DFT results

PET-MAD-S 1.6 (machine-learned potential) run on Zr4N3 in I4/mmm finished: V/N = 13.9 Å³ per atom
LDA run on CdGe2SeTe2 in P3m1 finished: V/N = 24.5 Å³ per atom
HSE06 run on CaAgZnSi2 in I-4m2, +1.5% biaxial strain in the (001) plane finished: V/N = 19.1 Å³ per atom
r2SCAN+D3(BJ) run on ZnAl2SnO6 in P-3m1, +1.6% biaxial strain in the (0001) plane finished: V/N = 11.1 Å³ per atom
MACE-MPA-0+D3(BJ) (machine-learned potential) run on RbCdPO4 in I-4 finished: V/N = 19.2 Å³ per atom
AM05 run on Li2LaYTe4 in P2/m finished: V/N = 29.1 Å³ per atom
r2SCAN+D3(BJ)-ATM run on kesterite-type Cu2ZnGeTe4, +2% uniaxial strain along [100] finished: V/N = 26.9 Å³ per atom
rev-vdW-DF2 run on SnPt2Se6 in R-3 finished: V/N = 23.1 Å³ per atom
non-SCC DFTB (tight binding) run on SiC in I212121, at 15 GPa finished: V/N = 11.2 Å³ per atom [expt.: SiC (24-layer polytype, R3m) at ambient pressure: volume = 10.37 Å³/atom (diffraction)]
PET-OMAD-S (machine-learned potential) run on Ti3Mo in Cmcm finished: V/N = 15.9 Å³ per atom
PBEsol run on SrGa2Ge2 in P-3m1 finished: V/N = 22.7 Å³ per atom
PBEsol run on Ca2O2BrCl2 in C2/m finished: V/N = 20.9 Å³ per atom